Computed values

compound  symmetry  case  functional  remark  result  measured
zircon TbVO$_4$  -  -  HSE06+D3  4f levels left out  computed bandgap 4.62 eV  -
ScMn$_2$ Laves phase  -  -  DFT-PBE  -  site-resolved spin magnetic moment of Mn 1.63 μB  -
chalcopyrite MnGeAs$_2$  -  -  hybrid DFT (HSE06)  -  site-resolved spin magnetic moment of Mn 4.32 μB  -
NaSc(SeO3)2  Pnma  -  vdW-DF3-opt2  -  average volume per atom 14.2 Å³/atom  volume 14.24 Å³/atom (298 K, diffraction)
Cs$_2$AgSbCl$_6$ double perovskite  -  -  r²SCAN0  -  computed bandgap 3.10 eV  -
1:2 ordered perovskite Ba$_3$MgTa$_2$O$_9$  -  -  RPBE  -  static k value 42.9  static permittivity 25 (ceramic, at 10.5 GHz)
monoclinic RbInS$_2$  C2/c, No. 15  r2SCAN+rVV10 optimized structure  G0W0 from r²SCAN  -  computed minimum direct energy gap 3.95 eV  -
NaBO2  R-3c  -  PET-OMATPES (a learned potential that was trained on r²SCAN), at its own relaxed structure and not DFT's  -  formation energy per atom -2.43 eV/atom  formation enthalpy -977 kJ/mol, or -2.531 eV/atom (298 K)